| formula | symmetry | case | functional | remark | result | experiment |
|---|---|---|---|---|---|---|
| IrCoAl2 | No. 139 | - | GGA-PBEsol | - | atomic volume 12.5 Å³ per atom | - |
| GaAl3Sb2As2 | Amm2 | - | MACE-MPA-0 (machine-learned potential) | - | enthalpy of formation -0.28 eV per atom | - |
| LiFe2ZnAs2 | P4mm | - | MACE-MPA-0 (machine-learned potential) | - | minimum optical phonon frequency ω_min at the Γ point (imaginary modes negative) 100.6 cm-1 | - |
| Ta3W2Ru5 | No. 123 | - | WC | - | N(E) within ~0.2 eV of EF 1.023 states/eV per atom | - |
| Ti2IrNiSi2 | Pmn21 | +3% biaxial strain in the (100) plane | GGA-PBEsol | - | atomic volume 14.0 Å³ per atom | - |
| Ti2NiCu | No. 11 | -0.75% uniaxial strain along [001] | MACE-MPA-0 (machine-learned potential) | - | strain energy 0.415 meV per atom; uniaxial stress (tension positive) -1.264 GPa | - |
| In2Al2S5O | No. 5 | -1% uniaxial strain along [100] | GGA-PBE | - | effective mass of electrons 0.15 m_0 | - |
| Ga2SeS | - | sheet, +1% biaxial strain in its plane | GGA-PBE | without LO-TO splitting | highest Γ-point phonon frequency 327 cm-1 | - |
| SnSi7 | No. 6 | +1% biaxial strain in the (001) plane | GGA-PBEsol | - | strain energy 2.162 meV per atom; mean in-plane stress σ∥ (positive = tensile) 1.716 GPa | - |
| TiO2 | No. 62 | -1.5% biaxial strain in the (001) plane | Buckingham (force field) | doubtful: it relaxed to a cell whose proportions differ from the given one's by over 8% | atomic volume 16.9 Å³ per atom | unstrained TiO2 (P42/mnm): volume 10.40 Å³/atom (diffraction) |
| In2GaP3 | No. 44 | -1.6% uniaxial strain along [001] | r²SCAN | - | first-shell Ga bond distance (max.) 2.407 Å | - |
| ScInN2 | R-3m | - | SevenNet-0 (machine-learned potential) | - | B0 169 GPa | - |
| HfTi4C2N3 | No. 44 | - | GGA-PBE | - | enthalpy of formation -1.43 eV per atom | - |
| BiSbTe3 | - | ultrathin sheet, +1% biaxial strain in its plane | LDA | - | electron affinity χ 4.72 eV | - |
| Hf3VC4 | Pm-3m | - | GGA-PBEsol | - | N(E) within ~0.2 eV of EF 0.329 states/eV per atom; G_VRH 188.7 GPa; aggregate Young's modulus Y (VRH) 455.7 GPa; stiffness matrix element C11 555.4 GPa; stiffness matrix element C12 111.8 GPa; stiffness matrix element C44 169.4 GPa | - |
| Ba2Sn2Se3Te3 | P-6m2 | - | GGA-PBEsol | - | atomic volume 32.7 Å³ per atom | - |